Task: estimate the PBE0 result for caesium thiocyanate (CsSCN) (Pnma).
Answer: calculated smallest direct gap 6.22 eV

Q: What does LAK give for Cl3CsIn (I4/m)?
A: The heat of formation is -1.9 eV atom⁻¹.

Q: What does r2SCAN0 give for cadmium telluromolybdate (CdMoTeO6) (P-421m)?
A: The cell length a is 5.248 Å and the unit-cell edge length c is 9.133 Å.
Experimentally, it has a = 5.284, c = 9.059 Å (diffraction).

Task: estimate the HSEsol result for spinel zinc gallium oxide (Fd-3m).
Answer: bulk modulus 210 GPa
In experiments on it, the bulk modulus is 233 GPa (spinel).

Task: estimate the PBE0 result for P-phase NaNbO3 (Pbcm).
Answer: cell length a 5.502 Å, unit-cell parameter b 5.581 Å and unit-cell edge length c 15.425 Å
Experimentally, NaNbO3 (Pbcm) has a = 3.898 Å (perovskite, on the paper's own axes).

Q: What does B3LYP give for half-Heusler PtSnTi (F-43m)?
A: The mean atomic volume is 20 Å³ per atom.
Measurements on PtSnTi (F-43m) find a volume of 19.48 Å³/atom (diffraction).

Q: What does PBE+D3 give for calcium metagermanate perovskite (Pnma)?
A: The mean atomic volume is 11 Å³ per atom.
Experimentally, it has a volume of 10.32 Å³/atom (diffraction).

Q: What does CAM-B3LYP give for O5S2Sm2Ti2 (I4/mmm) (at the r²SCAN equilibrium geometry) (remark: 4f levels left out)?
A: The calculated smallest direct gap is 4.73 eV.
Measurements on O5S2Sm2Ti2 (I4/mmm) find a band gap of 2.0 eV (approximate value).

Q: What does MACE-MPA-0 (a learned potential that was trained on PBE), at its own relaxed structure and not DFT's give for Heusler AlNi2Ta?
A: The heat of formation is -0.4 eV atom⁻¹.

Q: What does r2SCANh give for C15 Rh2Y?
A: The cell length a is 7.476 Å.
In experiments on it, a = 7.459 Å (C15 Cu2Mg type).

Task: estimate the GGA-PBE result for Al2Os (I4/mmm).
Answer: heat of formation -0.5 eV atom⁻¹

Q: What does OFR2 give for PrNi (Cmcm)?
A: The mean atomic volume is 22 Å³ per atom.
In the lab, PrNi (Cmcm) shows a volume of 22.06 Å³/atom (diffraction).